Computed values

Compound & Space group & Method & Average volume per atom [A^3/atom] & experimental value \\
\hline
CuCo$_2$La$_5$ & No. 140 & DFT-r2SCAN & 26.1 & - \\
Zn$_8$Ag$_3$Y$_3$ & No. 71 & DFT-r2SCAN & 18.2 & - \\
C$_{17}$H$_{12}$I$_2$N$_2$O$_2$ & No. 5 & r²SCAN+rVV10 & 11.1 & - \\
Ba3ZnMo2O9 & C2 & r²SCAN+U & 13.5 & - \\
Mn$_{11}$HfB & No. 1 & DFT-r2SCAN & 13.3 & - \\
HfHgF$_6$ & No. 148 & DFT-r2SCAN & 16.3 & - \\
SrAsP$_2$ & No. 12 & DFT-r2SCAN & 23.4 & - \\
PtRhTi & No. 194 & DFT-r2SCAN & 14.7 & - \\
AuCuTl$_2$Se$_4$ & No. 82 & r²SCAN+rVV10 & 26.8 & - \\
TiRh2 & Cmmm & DFT-r2SCAN & 14.2 & - \\
C$_{12}$H$_{14}$O$_2$S & No. 2 & r²SCAN+rVV10 & 8.9 & - \\
Ba2MgPt4Zn3 & P-4m2 & DFT-r2SCAN & 21.0 & - \\
Ra2PuN3 & Cmcm & DFT-r2SCAN & 22.4 & - \\
Ce4PaO10 & I4/mmm & DFT-r2SCAN & 13.5 & - \\
GaRu$_2$Sc$_8$ & No. 44 & DFT-r2SCAN & 20.6 & - \\
DySm$_3$N$_4$ & No. 221 & DFT-r2SCAN & 15.8 & - \\
BaBr$_4$ & No. 2 & r²SCAN+rVV10 & 32.8 & - \\
ZrGeAs & No. 62 & DFT-r2SCAN & 19.0 & - \\
PuInPbBr$_6$ & No. 163 & r²SCAN+U & 39.2 & - \\
GaFe$_2$Zr$_6$ & No. 71 & DFT-r2SCAN & 19.9 & - \\
NpIn$_2$Cl$_6$ & No. 136 & r²SCAN+U & 36.2 & - \\
Sn$_3$LiI$_8$ & No. 166 & r²SCAN+rVV10 & 37.7 & - \\
C6H5ClN2O & P21/c & r²SCAN+rVV10 & 10.5 & volume = 11.26 Å³/atom (293 K, diffraction) \\
AuAgSr$_2$ & No. 26 & DFT-r2SCAN & 30.3 & - \\
SnAl$_2$Ga$_2$ & No. 127 & DFT-r2SCAN & 19.1 & - \\
AuLiBr$_2$ & No. 166 & r²SCAN+rVV10 & 25.1 & - \\
tetragonal IrTi & - & DFT-r2SCAN & 14.9 & volume = 14.74 Å³/atom (diffraction) \\
RhPd$_3$Bi$_2$O$_8$ & No. 2 & DFT-r2SCAN & 12.7 & - \\
SnBa$_3$I$_8$ & No. 21 & r²SCAN+rVV10 & 52.4 & - \\
ZnCaSr$_2$Ba & No. 123 & DFT-r2SCAN & 48.4 & - \\
HoGG (Ho$_3$Ga$_5$O$_{12}$) & No. 230 & DFT-r2SCAN & 11.4 & volume = 11.60 Å³/atom (300 K, diffraction) \\
PaSr$_2$Tl$_3$Te$_6$ & No. 12 & r²SCAN+rVV10 & 36.7 & - \\